Computed values

Sr3BaS4 [Cmmm] by r2SCAN -> mean atomic volume 29 Å^3/atom
CBrN [Pmmn], 6 GPa by r2SCAN+D3(BJ) (remark: without LO-TO splitting) -> highest phonon wavenumber at q = 0 (without LO–TO splitting) 2262 cm-1 [experiment: CBrN (Pmmn) at ambient pressure: highest zone-centre phonon 2190 cm⁻¹ (polycrystal, 78 K, Raman)]
Al3Cu3Ag2 [R32] by PBEsol -> formation energy from the elements -0.1 eV atom⁻¹
CdRhHf4 [P4/mmm] by PBEsol -> minimum optical phonon frequency ω_min at the Γ point (imaginary modes negative) 59.67 cm-1, ρ_ph(300 K) in the ab plane 27.28 μΩ·cm, phonon-limited resistivity along the c axis at room temperature 73.35 μΩ·cm, total EPC strength λ 0.407, electron mean free path at room temperature 5.433 nm